Computed values

crystal	symmetry	system	expt.	theory	remark	result
TiTaCu2	P2/m	-	-	BLYP	-	calculated band gap 0.00 eV
CdGa2Se4	P-42m	on the lattice of MgGa2Se4	unstrained CdGa2Se4 (I-4): highest zone-centre phonon 257 cm⁻¹ (single crystal, room-temperature Raman)	HSE06	without LO-TO splitting	highest zone-center phonon 275 cm-1
LiZrCu$_{4}$	F$\bar{4}$3m	-	-	r²SCAN+rVV10	-	calculated band gap 0.00 eV
ilmenite-type manganese metastannate	R$\bar{3}$	-	-	HSE06	not the ground state	magnetic moment 1.00 μB/atom
LaSc$_{2}$Si$_{3}$	P4/mmm	-	-	LDA (VWN)	-	calculated band gap 0.00 eV
ZrRh2Ga	I4/mmm	-	-	HISS	-	density of states within about 0.2 eV of the Fermi level 0.196 states/eV per atom; mean Fermi velocity 9.006 10⁵ m/s
LaCuO$_{2}$	P6$_{3}$/mmc	(0001) biaxial strain, ε = -0.5%	unstrained LaCuO2 (R-3m): volume 18.10 Å³/atom (diffraction)	PBEsol	-	volume 17.6 Å³/atom
Sc$_{6}$Lu$_{2}$InS$_{3}$	C2/m	-	-	PBEsol	-	formation energy -1.05 eV/atom
GaAlBAs$_{3}$	Imm2	-	-	PET-MAD-S 1.6 (machine-learned potential)	-	shear modulus (Hill average) 56.26 GPa; Young's modulus (Hill average) 137.2 GPa; Poisson's ratio (Hill average) 0.220; Vickers hardness (empirical estimate) 8.496 GPa; longitudinal speed of sound in a polycrystal 5.776 km/s; transverse speed of sound in a polycrystal 3.463 km/s
Ge2Sn5Si	Cmm2	-3% biaxial strain in the (001) plane	-	HSE06	-	energy relative to the unstrained cell 18.25 meV/atom; mean in-plane stress, positive in tension -3.258 GPa
Au$_{3}$Pd$_{2}$	Immm	-	-	SevenNet-0 (machine-learned potential)	-	shear modulus (Hill average) 25.72 GPa; Young's modulus (Hill average) 72.84 GPa; Poisson's ratio (Hill average) 0.416; longitudinal speed of sound in a polycrystal 3.380 km/s; transverse speed of sound in a polycrystal 1.282 km/s; elastic Debye temperature 168.2 K
GaB$_{2}$N$_{2}$P	I$\bar{4}$m2	(001) biaxial strain, ε = +1.2%	-	HSE06@PBE	-	calculated band gap 1.83 eV
YCuO$_{2}$	C2/m	-	-	r²SCAN	-	density 5.001 g/cm³; mean distance to the nearest neighbour 1.927 Å; mean distance from Y to its 6 nearest neighbours 2.283 Å
Mg$_{2}$ScPd$_{2}$	C2/m	-	-	PBEsol	-	calculated band gap 0.00 eV
TiIr$_{2}$Au	P4/mmm	-	-	HSE06	-	calculated band gap 0.00 eV
LiNi$_{7}$	Fm$\bar{3}$m	lattice parameters set to PtNi$_{7}$ values	-	r²SCAN	-	magnetic moment 0.58 μB/atom
TiAs2S6	R3	-1.5% biaxial strain in the (0001) plane	-	PET-OMAD-S+D3(BJ) (machine-learned potential)	-	lowest optical phonon at the zone centre (negative if imaginary) 76.79 cm⁻¹
Sn$_{7}$Si$_{9}$	R3m	-	-	SG4	doubtful: it includes the strain energy of another functional's geometry	formation energy 0.17 eV/atom
15R-SiC	R3m	-0.8% biaxial strain in the (11-20) plane	unstrained SiC (P3m1): volume 10.34 Å³/atom (diffraction)	r²SCAN+D3(BJ)	-	volume 10.1 Å³/atom
VP$_{2}$ (vanadium diphosphide)	C2/m	-	-	HSE06	-	formation energy -0.74 eV/atom
BiGaF$_{6}$	R$\bar{3}$	(11$\bar{2}$0) biaxial strain, ε = -0.5%	-	PBE0+SOC	-	calculated smallest direct gap 6.702 eV
ZrSi$_{2}$C$_{3}$	Imm2	-	-	SCAN+rVV10	-	volume 12.1 Å³/atom
Mg$_{2}$SeTe	P3m1	1.5 GPa	-	r²SCAN	-	calculated smallest direct gap 2.485 eV
TiNbSiC	P-3m1	-	-	r²SCAN	-	resistivity at 300 K 22.3 μΩ cm